First-principles data

## rhombohedral AuSbSSe (space group R3m)
MACE-MPA-0 (machine-learned potential) results
remark: doubtful: it includes the strain energy of another functional's geometry
formation energy from the elements: 0.13 eV atom⁻¹

## TiGeSi2O8 (space group Imm2)
DFT (PBEsol) results
electron effective mass: 1.35 m_e

## KAgAl2F8 (space group Cmmm)
DFT (PBEsol) results
electron effective mass: 0.66 m_e

## orthorhombic MnFe₂Pt (space group Pmm2), [010] axis strained uniaxially by +1.5%
DFT (PBE) results
net magnetization: 2.32 μB/atom

## tetragonal TiVO₄ (space group I4₁md), ε_biax = +2.25% in the (001) plane, all other strains zero
DFT (PBEsol) results
net magnetization: 0.17 μB/atom

## hcp Pt (space group P63/mmc)
DFT (PBE) results
V/N: 15.7 Å³/atom
measured: Pt (Fm-3m): volume 15.09 Å³/atom (diffraction)

## cubic ScZrPd₄ (space group F-43m)
DFT (PBE) results
formation energy from the elements: -0.58 eV atom⁻¹

## TaRuGe (space group P4/nmm)
MACE-MPA-0 (machine-learned potential) results
lowest zone-center optical phonon frequency (negative if imaginary): 73.24 cm-1

## In6PAs3Sb2 (space group P3m1), +2.4% biaxial strain in the (0001) plane
DFT (r2SCAN) results
density of states within about 0.4 eV of the Fermi energy: 0.446 states/eV per atom
total energy per atom referenced to zero strain: 8.001 meV atom⁻¹
mean in-plane normal stress in the tension-positive convention: 2.075 GPa

## orthorhombic PdNiGe₂ (space group Pmn2₁)
DFT (PBE) results
longest Ni bond length in the first coordination shell: 2.946 Å

## GeBiSbTe4, sheet, +3% uniaxial strain along a shortest lattice vector
DFT (PBE) results
calculated smallest direct gap: 0.448 eV

## rhombohedral Ti₄FeIr₂Ni (space group R-3m)
MACE-MPA-0 (machine-learned potential) results
B0: 178 GPa

## CaCu5-type YCu₅ (space group P6/mmm), under biaxial strain of -1.5% in the (0001) plane
DFT (LDA) results
total energy per atom referenced to zero strain: 4.204 meV atom⁻¹
mean in-plane normal stress in the tension-positive convention: -3.243 GPa

## rhombohedral ordered Mg₀.₂Zn₀.₈S₀.₈Se₀.₂ (space group R3m), +1.5% [1-100] uniaxial strain, lateral dimensions fixed
DFT (PBEsol) results
calculated Eg: 1.65 eV

## tetragonal ordered AlP₀.₆As₀.₄ (space group I-4m2)
DFT (PBEsol) results
hole effective mass (harmonic mean over directions): 0.321 m_e
Hill-averaged shear modulus GH: 43.15 GPa
E_Hill: 109.9 GPa
elastic tensor component C11: 147.4 GPa
elastic tensor component C12: 34.44 GPa

## trigonal PbSi₅C₆ (space group P3m1)
GLLB-SC results
hole effective mass (harmonic mean over directions): 0.698 m_e

## tetragonal ThCr₂Si₂ (space group I4/mmm), under biaxial strain of +3% in the (001) plane
DFT (PBEsol) results
cell parameter a: 4.148 Å
cell parameter along the c axis: 10.08 Å
density: 7.513 g/cc
mean NN distance: 2.591 Å
shortest center-to-vertex distance in the Th coordination polyhedron: 3.177 Å
longest Th bond length in the first coordination shell: 3.263 Å
measured: unstrained ThCr2Si2 (ThCr2Si2 type, I4/mmm): a = 4.043, c = 10.577 Å (X-ray diffraction), density 7.53 g/cm³ (X-ray density, X-ray diffraction)

## zincblende Sn₀.₅Ge₀.₅, at a pressure of 1.5 GPa
DFT (r2SCAN) results
V/N: 28.0 Å³/atom

## trigonal ordered Cd₀.₅Zn₀.₅Te (space group P3m1), at a pressure of 3 GPa
HSE06@PBE results
calculated smallest direct gap: 1.769 eV

## Na2IrO3 (space group C2/m), +1.5% uniaxial strain along [100]
SevenNet-l3i5 (machine-learned potential) results
V/N: 11.8 Å³/atom

## tetragonal Zn₄HfSiO₈ (space group I-4)
DFT (PBE) results
remark: doubtful: it includes the strain energy of another functional's geometry
formation energy from the elements: -2.07 eV atom⁻¹

## Hf3ZrO8 (space group Amm2), -0.8% uniaxial strain along [100]
DFT (PBEsol) results
remark: doubtful
hole effective mass (harmonic mean over directions): 1.168 m_e

## cubic ordered Ba₀.₅Sr₀.₅Hf₀.₅Ti₀.₅O₃ (space group F-43m)
DFT (PBE) results
remark: doubtful
hole effective mass (harmonic mean over directions): 1.252 m_e

## Na3As-type Na₃Sb, under biaxial strain of +1.2% in the (11-20) plane
SevenNet-l3i5 (machine-learned potential) results
remark: without LO-TO splitting
highest Γ-point phonon frequency: 177 cm-1

## rhombohedral ordered Zr₀.₅Ti₀.₅O₂ (space group R-3m)
MACE-MPA-0 (machine-learned potential) results
B0: 237 GPa
measured: Zr0.5Ti0.5O2 (columbite-type (alpha-PbO2), disordered cations, Pbcn): bulk modulus 144 GPa (ceramic, 300 K, high-pressure x-ray diffraction)

## BiTaS4 (space group P2/m)
DFT (LDA) results
V/N: 21.4 Å³/atom

## trigonal ordered Mg₀.₅Cd₀.₅Te (space group P3m1), under biaxial strain of -0.75% in the (0001) plane
DFT (r2SCAN) results
hole effective mass (harmonic mean over directions): 0.350 m_e

## monoclinic CoAl (space group Cm)
rev-vdW-DF2 results
density of states within about 0.2 eV of the Fermi energy: 0.846 states/eV per atom
degree of spin polarisation around EF: -15.97 %
largest on-site spin moment: 0.306 Bohr magnetons

## orthorhombic GeTeO₄ (space group Cmmm)
MACE-MPA-0+D3(BJ) (machine-learned potential) results
Hill-averaged shear modulus GH: 59.82 GPa
E_Hill: 161.1 GPa
ν (Hill average): 0.346
vL (polycrystal): 6.471 km/s
transverse wave speed cT in a polycrystalline solid: 3.139 km/s
Debye temperature from elastic constants: 458.1 K

## CrAs (space group Pnma), -0.8% biaxial strain in the (100) plane
DFT (PBE) results
density of states within about 0.2 eV of the Fermi energy: 0.491 states/eV per atom
degree of spin polarisation around EF: -8.56 %
largest on-site spin moment: 2.316 Bohr magnetons
measured: unstrained CrAs (orthorhombic MnP-type, Pnma): ordered moment 1.7 μB (powder, for Cr, neutron diffraction)

## orthorhombic Al₃PAs₂ (space group Imm2), constrained to the Ga₃PAs₂ lattice
DFT (PBEsol) results
mean NN distance: 2.390 Å
mean distance d_avg of the 4 nearest atoms from the Al site: 2.418 Å

## trigonal MgCu₂O₃ (space group P3m1)
DFT (PBEsol) results
V/N: 11.4 Å³/atom
measured: MgCu2O3 (Pmmn): volume 9.94 Å³/atom (diffraction)